First-principles data

LDA predicts that sulvanite-type Cu3TaS4 (space group P-43m) has a calculated band gap of 1.91 eV. Experimentally, it has an optical gap of 2.7 eV (at an unstated temperature, by optical absorption).

r2SCAN gives the cubic ZnPb (110) surface (space group Pm-3m) (10.4 Å film) a calculated band gap of 0.00 eV.

HSE06 gives rhombohedral ordered LiTa₀.₅Nb₀.₅O₃ (space group R3) a calculated band gap of 5.06 eV.

HSE06@PBE gives a 2D form of PbSnSe₂ a calculated band gap of 1.31 eV.

PBEsol gives HfZr (space group P-3m1) a calculated band gap of 0.00 eV.

HSE03 gives SnPtSSe3 (space group C2/m) a calculated band gap of 0.75 eV.

PW91 predicts that TiO₂(B) has a calculated band gap of 2.79 eV. Experimentally, it has a band gap of 3.0 eV (TiO2 (B), n-type).

HSE06@PBE predicts that a 2D form of delta-GaSe (1 layer) has a calculated band gap of 2.85 eV. Experiment gives GaSe (P63mc) a band gap of 3.5 eV (film, 1 layer, 77 K, scanning tunnelling spectroscopy).